Computed values

We ran r²SCAN on K3 O8 V1 [I4̄2m, #121] and found that its formation energy is -1.4 eV per atom.

We ran GGA-PBE on Ho1 Pt1 [Pm3̄m, #221] and found that its density is 14.21 g/cm³ and its states at Fermi level is 0.52 per eV per atom.

We ran HSE on Cd1 Cu2 I4 [I4̄2m, #121] and found that its calculated band gap is 2.6 eV.

When F6 Li2 Na1 [C2/m, #12] is calculated with HSE, the calculated least direct gap is 3.40 eV.

We ran r2SCAN+rVV10 on Sb2 Sr1 Zn2 [P3̄m1, #164] and found that its bulk modulus is 50 GPa.

We ran r2SCAN+rVV10 on TlRhSn2S6 [P-31m] and found that its net magnetic moment is 0.0 μB per atom.

We ran r²SCAN on V5Mn4Cu [P4/mmm] (remark: the magnetic order is undecided) and found that its largest atomic moment is 2.69 μB, its magnetisation is 0.00 T and its size of the spin polarisation at Fermi level is 0.0 %.

When Ca1 Cl1 I1 [P3̄m1, #164] is calculated with r2SCAN+rVV10, the density is 3.35 g/cm³ and the cohesive energy is 3.95 eV/atom.

We ran r2SCAN+U on Co1 Ge1 O3 [R3c, #161] and found that its largest atomic moment is 2.56 μB, its magnetisation is 0.00 T and its lead of parallel spins over the best other order is -6.6 meV per magnetic atom. Experimentally, Co1 Ge1 O3 (C2/c) has an ordered moment of 2.86 μB (single crystal, for Co, 3 K, single-crystal neutron diffraction).

We ran HSE on Au2 Cs3 N12 Rb3 [P2/m, #10] and found that its calculated least direct gap is 2.25 eV.

When trigonal Mg₃As₂ is calculated with diffusion Monte Carlo on cohesion (with LDA's fixed nodes, against r2SCAN+rVV10), the correction by diffusion Monte Carlo to the cohesive energy is -0.28 eV per atom.

When half-Heusler YAuSn [F-43m] is calculated with GGA-PBE, the density is 8.78 g/cm³, the cohesive energy is 4.35 eV/atom and the states at Fermi level is 0.04 per eV per atom.

We ran r2SCAN+U on Ca2 O4 V1 [I4₁/amd, #141] and found that its calculated band gap is 0.7 eV.

We ran r²SCAN on Ba2 Fe1 O6 Si1 [P2₁, #4] and found that its calculated least direct gap is 1.19 eV.

When O4 Pb1 S1 [I4₁/a, #88] is calculated with HSE, the calculated band gap is 5.4 eV.

When B1 F4 Na1 [I4̄, #82] is calculated with r²SCAN, the volume is 22 Å³ per atom. Experiment gives B1 F4 Na1 (Cmcm) a volume of 12.11 Å³/atom (diffraction).

We ran r2SCAN+U on Fe4 O5 [Cmcm, #63] and found that its volume is 10 Å³ per atom. As measured, it has a volume of 9.94 Å³/atom (diffraction).

When Ni1 Tl2 Y1 [Cmcm, #63] is calculated with r²SCAN, the formation energy is -0.2 eV per atom.

We ran PET-MAD, harmonic (on a structure that the potential relaxed and DFT didn't) on Cd4 K1 P3 [Amm2, #38] and found that its lowest optical phonon at Γ (negative if imaginary) by a learned potential is 37 cm⁻¹, its highest phonon at Γ without the LO shift by a learned potential is 273 cm⁻¹, its lowest phonon among the waves that double the cell (negative if imaginary) by a learned potential is -5 cm⁻¹ and its top of the phonon spectrum by a learned potential is 288 cm⁻¹.

We ran GGA-PBE on La2RhAsTe [P63/mmc] and found that its net magnetic moment is 0.0 μB per atom.

When Ca2CuFeO3Se [P4/nmm] is calculated with r²SCAN, the formation energy is -2.1 eV per atom.

We ran GGA-PBE on F10 Gd3 Na1 [R3, #146] and found that its formation energy is -3.8 eV per atom.

We ran r2SCAN+rVV10 on Cl1 I3 Pt1 [P1̄, #2] and found that its volume is 32 Å³ per atom.

When As2 Te1 [P3̄m1, #164] is calculated with r2SCAN+rVV10, the density is 6.16 g/cm³, the energy above competing phases is 51 meV/atom, the cohesive energy is 2.83 eV/atom and the states at Fermi level is 0.05 per eV per atom.

We ran r2SCAN+U on Fe1 O4 Sr1 Y1 [P4/nmm, #129] and found that its formation energy is -2.9 eV per atom.

We ran r2SCAN+U+rVV10 on K3TiCl6 [P21/c] (remark: the magnetic order is undecided) and found that its largest atomic moment is 0.83 μB, its magnetisation is 0.04 T and its lead of parallel spins over the best other order is 0.0 meV per magnetic atom.

We ran GGA-PBE on Sb1 Ti1 V1 [I4/mmm, #139] and found that its volume is 18 Å³ per atom.

When Ag2 P2 Si1 [I4̄2d, #122] is calculated with HSE, the calculated least direct gap is 0.70 eV, the density is 5.52 g/cm³ and the energy above competing phases is -35 meV/atom.

We ran r²SCAN on Ge1 Te4 Zr1 [Cmc2₁, #36] and found that its volume is 31 Å³ per atom. As measured, it has a volume of 29.04 Å³/atom (150 K, diffraction).

We ran crystal optics for second-harmonic generation (r2SCAN's bands, shifted to HSE06's gap) on SrB2O3F2 [P63cm] (wavelength: 1064) and found that its walk-off of the best phase-matched direction at 1064 nm is 0.4 degrees, its birefringence at 1064 nm is 0.014 and its shortest phase-matched harmonic is 426 nm.

We ran r²SCAN on MnGeP₂ chalcopyrite and found that its density is 3.82 g/cm³, its energy above competing phases is 57 meV/atom and its cohesive energy is 3.74 eV/atom.

When Mn1 Ni2 Ta1 [I4/mmm, #139] is calculated with GGA-PBE, the density is 11.50 g/cm³, the energy above competing phases is 94 meV/atom, the cohesive energy is 5.59 eV/atom and the states at Fermi level is 0.69 per eV per atom.